Computed values

compound  symmetry  system  theory  remark  result  experiment
TiMoSi4  #22  (110)-oriented surface, 6.1 Å thick  PW91  -  DOS within ~0.2 eV of EF 0.607 states/eV per atom  -
cuprite-type silver oxide  -  (111)-oriented surface, 5.4 Å thick  BLYP  -  EA 4.34 eV  -
VNbN2  Cmc21  (110) surface, 3.9 Å film  GGA-PBE  -  WF 2.79 eV  -
PbSnI4  P2/m  -  PBEsol+D3  -  average electron effective mass 0.30 m0  -
KFe2As2  #139  (101)-oriented surface, 7.1 Å thick  GGA-PBEsol  -  mean nearest-neighbour distance 2.493 Å; separation of the film's two opposite outermost atomic planes 6.116 Å; minimum interatomic distance 2.266 Å  -
YIrC2  Amm2  (010) surface, 11.6 Å film  optB88-vdW  -  E_surf 2.24 J m-2  -
VNbO4  Pmma  -  GGA-PBEsol  -  calculated bandgap energy 0.00 eV  -
NbSiAs  #129  point defect Bi_As, site fraction 1/8  GGA-PBE  doubtful: it includes the strain energy of another functional's geometry  substitution energy E_sub 1.70 eV  -
GeSi5N8  #166  neutral point defect V_Si (6-fold site), simulation box of 28 atoms  GGA-PBEsol  -  average nearest-neighbor outward relaxation at the defect site 0.146 Å; largest atomic shift in the host crystal 0.258 Å  -
TiGeSi  #22  (110)-oriented surface, 8.4 Å thick  optB88-vdW  doubtful: it includes the strain energy of another functional's geometry  E_surf 1.93 J m-2  -
Pd2Pt2Si3Ge  Pm  -  LAK  -  DOS within ~0.4 eV of EF 0.245 states/eV per atom  -
CsK3Hg4Sb4  P2/m  -  SevenNet-0+D3(BJ) (machine-learned potential)  -  B0 21 GPa  -
NiCu2Al3  #164  (10-10)-oriented surface, 14.3 Å thick  optB86b-vdW  -  WF 4.66 eV  -
TlGeF3  -  two-dimensional (2D) nanosheet  GGA-PBEsol  -  EA 2.00 eV  -
hcp Tc  P63/mmc  -  GGA-PBE  -  atomic volume 14.4 Å³/atom  volume = 14.30 Å³/atom (diffraction)
InScS3  #194  -  HSE06  -  calculated largest energy gap near the Fermi level 1.838 eV; calculated energy separation between the highest filled and lowest empty states 1.838 eV  -